Simulation summary

[DFT-r2SCAN] La₃YO₆ (space group C2/m, no. 12): magnetization M = 0.0 Bohr magnetons per atom
[DFT-r2SCAN] Sr₂AuGaS₄ (space group C2/c, no. 15), ISPIN = 1: E_f = -1.5 eV per atom
[DFT-r2SCAN] beta-lithium phosphate: crystal density = 2.51 g/cm^3, signed distance to the hull of all other phases (positive above) = -151 meV/atom, energy of cohesion = 5.02 eV per atom; vs experiment: density 2.46 g/cm³ (lithiophosphate, measured specific gravity)
[DFT-r2SCAN] Mn₄Ni₉Al₃B₂ (space group R3̄m, no. 166): K_0 = 167 GPa
[r²SCAN+rVV10] PtTi₂Te₄ (space group Cm, no. 8): crystal density = 7.26 g/cm^3, signed distance to the hull of all other phases (positive above) = 52 meV/atom, energy of cohesion = 4.46 eV per atom, D(E_F) = 0.45 per eV per atom
[r²SCAN+rVV10] MgNi₅As₄ (space group Cmc2₁, no. 36): crystal density = 7.22 g/cm^3, signed distance to the hull of all other phases (positive above) = 30 meV/atom, energy of cohesion = 4.22 eV per atom, D(E_F) = 0.38 per eV per atom
[DFT-HSE06] NaCaGd₂Y₃O₅Br₂Cl₄ (space group Cm, no. 8): E_f = -2.9 eV per atom
[DFT-r2SCAN] Sr2InAlO5 (space group Ima2): crystal density = 5.17 g/cm^3, signed distance to the hull of all other phases (positive above) = 12 meV/atom, energy of cohesion = 5.47 eV per atom
[DFT-r2SCAN] Y₃Au₂Ga₉ (space group Immm, no. 71): magnetization M = 0.0 Bohr magnetons per atom
[DFT-r2SCAN] B₂₁C₂ (space group C2/m, no. 12): E_f = -0.1 eV per atom
[DFT-r2SCAN] ordered Sc₀.₅Ga₀.₅N (space group Pna2₁, no. 33): mean atomic volume = 13 Å^3/atom
[DFT-r2SCAN] Ta₅Ni₆Sn₆ (space group Cm, no. 8), (010) slab, ISPIN = 1: E_surf = 1.9 J/m2
[r²SCAN+rVV10] Ti₂Ni₃Bi₃ (space group Cc, no. 9): magnetization M = 0.0 Bohr magnetons per atom
[DFT-r2SCAN] Sr₃GeO₅ (space group P4/ncc, no. 130), ISPIN = 1: mean atomic volume = 15 Å^3/atom
[r²SCAN+rVV10] RuWO5 (space group P-1): mean atomic volume = 11 Å^3/atom
[DFT-r2SCAN] TiNb₂Mn₄Al (space group P4/mmm, no. 123): largest local moment = 3.02 Bohr magnetons, saturation magnetic polarisation J_s = 0.74 T, modulus of the electron spin polarization P(E_F) = 9 %
[r²SCAN+U] manganese ferrite (space group R3̄, no. 148), (101̄0) slab: E_surf = 0.9 J/m2
[DFT-r2SCAN] iridium monosilicide (space group P2₁3, no. 198), (100) slab: work function = 4.7 eV; vs experiment: IrSi (Pnma): work function 5.08 eV (photoemission in UHV)
[DFT-r2SCAN] SrW3 (space group P4/nmm): largest local moment = 0.14 Bohr magnetons, saturation magnetic polarisation J_s = 0.03 T, modulus of the electron spin polarization P(E_F) = 4 %
[DFT-r2SCAN] Ca₃O₂ (space group P6₃/mcm, no. 193): E_f = -2.4 eV per atom
[DFT-r2SCAN] Ti₅Si₂O (space group Cmcm, no. 63): crystal density = 4.61 g/cm^3, signed distance to the hull of all other phases (positive above) = 67 meV/atom, energy of cohesion = 5.66 eV per atom, D(E_F) = 0.42 per eV per atom
[DFT-r2SCAN] HfTi₂O₆ (space group C2/m, no. 12): magnetization M = 0.0 Bohr magnetons per atom
[DFT-r2SCAN] AuGaSiF₆ (space group P3, no. 143): largest local moment = 0.06 Bohr magnetons, modulus of the electron spin polarization P(E_F) = 42 %
[DFT-HSE06] HgGaTeI₃ (space group P1, no. 1): computed E_g^dir = 2.06 eV, computed band gap including spin-orbit coupling = 1.91 eV